delta′-NbN (P63/mmc): theory against experiment

Lattice constant c: lab: 5.549 Å (δ', anti-NiAs type, 298 K); 5.548 Å (hexagonal) | calculated: GGA-PBEsol 5.506 Å; LDA 5.475 Å; r²SCAN 5.581 Å; GGA-PBE 5.566 Å
Lattice constant a: lab: 2.97 Å (δ'); 2.968 Å (δ (NbN II), hexagonal, X-ray powder diffraction); 2.967 Å (δ', anti-NiAs type) | calculated: LDA 2.891 Å; GGA-PBE 2.982 Å; GGA-PBEsol 2.958 Å; r²SCAN 2.969 Å
Volume: lab: 10.55 Å³/atom (diffraction) | calculated: rSCAN 10.86 Å³/atom; HSE 10.45 Å³/atom; PW91 10.73 Å³/atom; LDA 10.34 Å³/atom; GGA-PBE 10.73 Å³/atom; PBE+rVV10L 10.64 Å³/atom; r2SCAN+SOC 10.65 Å³/atom; GGA-PBEsol 10.44 Å³/atom; vdW-DF 11.14 Å³/atom; MS2 10.57 Å³/atom; SevenNet-0 (machine-learned potential) 10.95 Å³/atom; r²SCAN 10.66 Å³/atom; HSE12 10.41 Å³/atom; optPBE-vdW 10.83 Å³/atom